Computed values

Crystal & Symmetry & Case & measured & Theory & Remark & Result \\
\hline
Mg2CdZnS4 & I-42m & - & - & HSE06 hybrid DFT & - & calculated band gap 3.47 eV \\
W(N3)6 & P-3 & - & - & r²SCAN+rVV10 & - & density 2.68 g/cm³; energy above competing phases 672 meV/atom; cohesive energy 4.44 eV/atom \\
FeSi23O47F & P1, No. 1 & - & - & r2SCAN meta-GGA & the magnetic order is undecided & largest atomic moment 3.65 μB; magnetisation 0.06 T; lead of parallel spins over the best other order 0.0 meV per magnetic atom \\
Zn2OH(OH) & Pmn21 & - & - & an optimally tuned hybrid (PBE-based) & - & tuned share of exact exchange at short range 45.8 %; spread of the Wannier function that it's tuned on 1.65 Å² \\
Sn2Zn7MgPb2O8(001) & P1, No. 1 & - & - & r2SCAN meta-GGA & - & adsorption energy of whole H2O in r2SCAN -1.17 eV \\
Al3MoZr2 & Cmcm, No. 63 & - & - & r2SCAN meta-GGA & - & density 5.56 g/cm³; energy above competing phases 19 meV/atom; cohesive energy 5.11 eV/atom; states at Fermi level 0.64 per eV per atom \\
BaBPO5 & P3221 & - & - & r2SCAN meta-GGA & - & net moment 0.00 μB per atom \\
α-V2Zn2O7 & - & - & - & r²SCAN+rVV10 & - & net moment 0.00 μB per atom \\
InTh3N & Pm-3m, No. 221 & - & - & r2SCAN meta-GGA & - & net moment 0.00 μB per atom \\
Al16Pt8Li3Cs & R-3m, No. 166 & - & - & r2SCAN meta-GGA & - & density 7.38 g/cm³; energy above competing phases 27 meV/atom; cohesive energy 4.75 eV/atom; states at Fermi level 0.33 per eV per atom \\
Ta2Mn2Cu3O12 & Pn-3, No. 201 & - & - & r²SCAN+U & - & energy above competing phases 12 meV/atom \\
Tl13Sb5O2 & P-1, No. 2 & - & - & r²SCAN+rVV10 & - & volume 28.7 Å³ per atom \\
CdSn27O42 & R3 & - & - & rev-vdW-DF2 & - & energy of formation -1.58 eV per atom \\
WSb2O6 & P2_1/c, No. 14 & - & - & r2SCAN meta-GGA & - & mean surface energy of the equilibrium shape 0.43 J/m²; share of the equilibrium shape on its main form of face 41 %; flatness of the equilibrium shape 1.66; elongation of the equilibrium shape 1.09; sphericity of the equilibrium shape 0.86; formation energy of a 5 nm particle -1.767 eV per atom \\
Ni20Mg3B6 & Fm-3m, No. 225 & - & volume 10.18 Å³/atom (diffraction) & r2SCAN meta-GGA & - & volume 9.9 Å³ per atom \\
ZnMg3O4 & R-3m, No. 166 & - & - & r²SCAN+rVV10 & - & net moment 0.00 μB per atom \\
Fe9O10 & P-1, No. 2 & - & - & r²SCAN+U & - & net moment 0.00 μB per atom \\
Cu16Y7LiO32 & P2, No. 3 & - & - & B3LYP & - & energy of formation -1.71 eV per atom \\
RbSc4Zr3N8 & R-3m & - & - & r2SCAN meta-GGA & - & density 5.31 g/cm³; energy above competing phases 18 meV/atom; cohesive energy 6.41 eV/atom; states at Fermi level 0.08 per eV per atom \\
MgSrPF & P4/nmm, No. 129 & - & - & HSE06 hybrid DFT & - & energy of formation -2.18 eV per atom \\
VSbO5 & P2_1, No. 4 & - & - & r²SCAN+U+rVV10 & - & volume 14.7 Å³ per atom \\
Ni7Pt4Te & Immm & (001) surface & - & r2SCAN meta-GGA & - & adsorption energy of H by r2SCAN 0.36 eV; adsorption energy of CO by r2SCAN -0.19 eV; adsorption energy of H less that of CO by r2SCAN 0.55 eV \\
NaZn6Mo16TcO56 & P1 & - & - & r2SCAN meta-GGA & - & volume 18.2 Å³ per atom \\
AcGe & Cmcm, No. 63 & - & - & r2SCAN meta-GGA & - & density 8.22 g/cm³; cohesive energy 4.50 eV/atom; states at Fermi level 0.544 per eV per atom \\
HfNa2Te3 & R-3, No. 148 & - & - & r²SCAN+rVV10 & - & net moment 0.00 μB per atom \\
W4Ti & I4/m, No. 87 & - & - & r2SCAN meta-GGA & - & volume 15.8 Å³ per atom \\
Nb4Sb3Se4S4(001) & P-1, No. 2 & - & - & r²SCAN+rVV10 & - & work function 5.94 eV \\
PdY2 & Pnma, No. 62 & - & - & DFT (PBEsol) & - & shear modulus 21 GPa; Young's modulus 57 GPa \\
Ba6Ga2O9 & I4/m & - & - & r2SCAN meta-GGA & - & shear modulus 34 GPa; Young's modulus 89 GPa \\
KB5C & P4mm, No. 99 & - & - & r²SCAN+rVV10 & - & shear modulus 133 GPa; Young's modulus 312 GPa \\
AlCd2Pd2(001) & I4/mmm, No. 139 & - & - & the study of adsorption in HSE06+D4 (starting from r²SCAN's structures) & - & adsorption energy of O by HSE06+D4 0.95 eV \\
YbSr6Ba2S9 & P-31m, No. 162 & - & - & r²SCAN+rVV10 & - & shear modulus 34 GPa; Young's modulus 85 GPa \\